Simulation summary

According to PET-MAD-S 1.6+D3(BJ) (machine-learned potential), rhombohedral S in R-3 (-2.25% biaxial strain in the (11-20) plane) has a cell volume per atom of 22.9 Å³ per atom. When unstrained S (R-3) is measured, the volume is 24.10 Å³/atom (diffraction).
At the PBEsol level, Ba2Pb4HfO8 in I4/mmm (at 6 GPa) shows a cell volume per atom of 17.6 Å³ per atom.
According to PET-MAD-S 1.6 (machine-learned potential), KNa2VO4 in I-42m has a cell volume per atom of 14.9 Å³ per atom.
At the MACE-MPA-0 (machine-learned potential) level, chalcopyrite CuAlS2 (+1% isotropic strain within the (110) plane) shows a cell volume per atom of 19.0 Å³ per atom. Measurements on unstrained CuAlS2 (I-42d) find a volume of 18.57 Å³/atom (diffraction).
According to PET-MAD-S 1.6 (machine-learned potential), ZrIrSi in Pnma has a cell volume per atom of 16.1 Å³ per atom.
According to r2SCAN+D3(BJ), C4H6N2Te4 in P-1, no. 2 (P = 1 GPa) has a cell volume per atom of 15.2 Å³ per atom.
At the PBEsol level, Co5Cu3 in R-3m, no. 166 (+1.5% isotropic strain within the (0001) plane) shows a cell volume per atom of 11.0 Å³ per atom.
At the PBEsol level, PbMgF4 in Cmcm, no. 63 shows a cell volume per atom of 13.6 Å³ per atom.
According to r²SCAN, CoPtNiSi3 in Pmm2, no. 25 (uniaxial strain ∥ [100]: -2.4%) has a cell volume per atom of 13.5 Å³ per atom.
At the HSE06 level, Ca2Rh2Zn in Immm, no. 71 shows a cell volume per atom of 20.2 Å³ per atom.
At the HSE06 level, NbInF3 in Pm-3m, no. 221 shows a cell volume per atom of 15.9 Å³ per atom.
At the PBEsol level, Na4HgP2 in R-3m, no. 166 shows a cell volume per atom of 25.9 Å³ per atom. Experimentally, Na4HgP2 (R-3m) has a volume of 26.32 Å³/atom (diffraction).